DFT results

r²SCAN predicts that Au2PtMg3Y3 (P-62m, no. 189) has an unscreened plasma energy of the conduction electrons of 3.76 eV, a smallest principal Drude plasma energy ħω_p of 3.08 eV, a ħω of the lowest plasmon of 11.38 eV, a quasi-static Q_LSPR (−ε_1/ε_2) at 633 nm of 0.33, a solar-weighted absorptance of an optically thick sample of 36 % and a visible transmittance T_vis at a film thickness of 10 nm of 28 %.
r²SCAN gives GaZn3Ir2Sr2 (Cm, no. 8) an unscreened plasma energy of the conduction electrons of 3.70 eV, a smallest principal Drude plasma energy ħω_p of 2.35 eV, a ħω of the lowest plasmon of 11.69 eV, a quasi-static Q_LSPR (−ε_1/ε_2) at 633 nm of 0.39, a solar-weighted absorptance of an optically thick sample of 41 % and a visible transmittance T_vis at a film thickness of 10 nm of 28 %.
r2SCAN+rVV10 predicts that SnInTe2 (R-3m, no. 166) has a plasma frequency ω_p of 4.70 eV, an rms electron group velocity at E_F of 7.94 ×10⁵ m/s, a ρ_0 × λ of 19.0 ×10⁻¹⁶ Ω m², a ħω_p,min of 4.59 eV, a maximum Drude plasma frequency of 4.91 eV and a figure of merit ρλ along the optimal transport axis of 17.5 ×10⁻¹⁶ Ω m².
r2SCAN+rVV10 shifted to the HSE06 gap predicts that Rb6IBr2Cl3 (C2/m) has a lowest photon energy with direct absorption coefficient α_dir ≥ 1 μm⁻¹ of 5.32 eV, a calculated absorption threshold measured from the band-gap energy of 0.31 eV, a lowest photon energy with direct absorption coefficient α_dir ≥ 10 μm⁻¹ of 6.35 eV, an optical absorption coefficient for vertical transitions at a wavelength of 589 nm of 0.00 per μm and a limiting efficiency of a 0.5-micrometre-thick solar cell based on the direct absorption spectrum of 0.0 %.
r2SCAN+rVV10 shifted to the HSE06 gap gives LaTl2RbCl6 (R3, no. 146) a long-wavelength index of refraction of 1.77, an ion-clamped dielectric constant of 3.12, a refractive index at 589 nm of 1.80, a Δn (long-wavelength limit) of 0.023, a Δn(589 nm) of 0.025 and an Abbe value of 30.
r2SCAN+rVV10 predicts that In2BaSb4 (Pnma, no. 62) has a calculated energy band gap of 0.40 eV. In experiments on In2BaSb4 (Pnma), the band gap is 0.1 eV (approximate).
r²SCAN gives cubic Laves phase Ru2Sm a lightness (L*) of 87, an a* of 3, a b* coordinate in CIELAB colour space of 4 and a colour coordinate C* (CIELAB) of 5.
r²SCAN predicts that ordered Sn2Sb0.5As2.5 (I4/mmm, no. 139) has a plasma frequency ω_p of 7.98 eV, an rms electron group velocity at E_F of 12.7 ×10⁵ m/s, a ρ_0 × λ of 10.3 ×10⁻¹⁶ Ω m², a ħω_p,min of 7.87 eV, a maximum Drude plasma frequency of 8.19 eV and a figure of merit ρλ along the optimal transport axis of 10.1 ×10⁻¹⁶ Ω m².
r2SCAN+rVV10 shifted to the HSE06 gap gives Tl2BaSnTe4 (I-42m) a long-wavelength index of refraction of 3.30, an ion-clamped dielectric constant of 10.9, a refractive index at 589 nm of 3.68, a Δn (long-wavelength limit) of 0.253, a Δn(589 nm) of 0.381 and a lowest photon energy with direct absorption coefficient α_dir ≥ 1 μm⁻¹ of 1.40 eV.
r²SCAN gives MgCuAgF6 (P-31c, no. 163) an E(VB) − E(VB−1) in the spin channel of the valence-band maximum of 0.03 eV.
r²SCAN predicts that ZrCo2GaAl4 (I4/mmm) has a mean imaginary part of the interband dielectric function from 800 to 2500 nm of 28.
r²SCAN gives OsCdMg2O6 (R3, no. 146) a mean atomic volume of 11.3 Å³ per atom.
HSE gives alluaudite-type NaMn3H2P3O12 a largest absolute integrated magnetization in any Mn atomic sphere of 4.32 μB.
r2SCAN+rVV10 predicts that AuRbI2Br2 (P2_1/c, no. 14) has a Br 4p orbital occupancy per atom of 5.4 and a normalized first moment of the occupied Br 4p projected density of states about the VBM of -1.98 eV.
r²SCAN predicts that MnNiRuGa (F-43m) has a volume magnetization μ_0M of 0.94 T and a degree of spin polarisation at the Fermi energy of 63 %.
r2SCAN+rVV10 predicts that C2H9GaN2 (Cc) has a mean atomic volume of 8.9 Å³ per atom. As measured, it has a volume of 9.68 Å³/atom (173 K, diffraction).